{"formula": "Rh3Mn2Ge", "sg": "No. 194", "xc": "PET-OMat-S (machine-learned potential)", "remark": "not the ground state", "C44 [GPa]": 31.58, "Poisson's ratio (Voigt–Reuss–Hill average)": 0.344, "longitudinal acoustic velocity (polycrystalline average) [km/s]": 5.022, "polycrystalline shear wave velocity [km/s]": 2.451, "Debye temperature from elastic constants [K]": 330.6}
{"formula": "Al2Ru", "sg": "No. 225", "xc": "LDA (VWN)", "theoretical band gap E_g [eV]": 0.0, "expt.": "Al2Ru (Fddd): band gap = 0.3 eV (polycrystal, 95% dense, Arrhenius fit of resistivity above 500 K)"}
{"formula": "InFe2Zr", "sg": "No. 123", "xc": "MACE-MPA-0 (machine-learned potential)", "Voigt–Reuss–Hill shear modulus [GPa]": 60.15, "polycrystalline Young's modulus (Hill) [GPa]": 153.9, "C11 [GPa]": 188.4, "C12 [GPa]": 78.88, "C13 [GPa]": 84.72, "C33 [GPa]": 172.8}
{"formula": "ordered Ti0.75Zr0.25S0.75Se1.25", "sg": "No. 8", "case": "at 8 GPa", "xc": "GFN1-xTB (tight binding)", "remark": "doubtful: it relaxed to a cell whose proportions differ from the given one's by over 8%", "density of states within about 0.4 eV of the Fermi energy [states/eV per atom]": 1.317}
{"formula": "Rb2PdH6", "sg": "Fm-3m", "case": "-1% biaxial strain in the (001) plane", "xc": "PET-OMat-S+D3(BJ) (machine-learned potential)", "strain energy [meV atom⁻¹]": 0.271, "mean in-plane stress σ_∥ (positive = tensile) [GPa]": -0.269}
{"formula": "IrCu5", "sg": "No. 123", "xc": "MACE-MPA-0 (machine-learned potential)", "volume per atom [Å³/atom]": 12}
{"formula": "TiHf2SiO8", "sg": "No. 10", "xc": "r2SCAN meta-GGA", "cell length a [Å]": 4.602, "b [Å]": 3.035, "lattice parameter c [Å]": 9.242, "ρ [g cm⁻³]": 7.218, "mean nearest-neighbor separation [Å]": 1.911, "angle between the a and c axes of the conventional cell [degrees]": 91.36}
{"formula": "Ru2CaBGe2", "sg": "No. 123", "xc": "PET-OMAD-S (machine-learned potential)", "Voigt–Reuss–Hill shear modulus [GPa]": 89.26, "polycrystalline Young's modulus (Hill) [GPa]": 220.8, "C11 [GPa]": 350.3, "C12 [GPa]": 75.52, "C13 [GPa]": 47.27, "C33 [GPa]": 244.2}
{"formula": "Bi2Sc2Rb2Se", "sg": "No. 139", "xc": "optPBE-vdW", "theoretical band gap E_g [eV]": 0.0}
{"formula": "SrBa2I6", "sg": "No. 189", "case": "+0.8% uniaxial strain along [11-20]", "xc": "PET-OMat-S (machine-learned potential)", "strain energy [meV atom⁻¹]": 0.143, "σ (uniaxial, tension positive) [GPa]": 0.138}
{"formula": "antiperovskite InSc3N", "case": "-1.2% biaxial strain in the (111) plane", "xc": "r2SCAN meta-GGA", "volume per atom [Å³/atom]": 17, "expt.": "unstrained InSc3N (Pm-3m): volume = 17.60 Å³/atom (diffraction)"}
{"formula": "RuCrV6", "sg": "No. 65", "case": "at 5 GPa", "xc": "vdW-DF2", "theoretical band gap E_g [eV]": 0.0}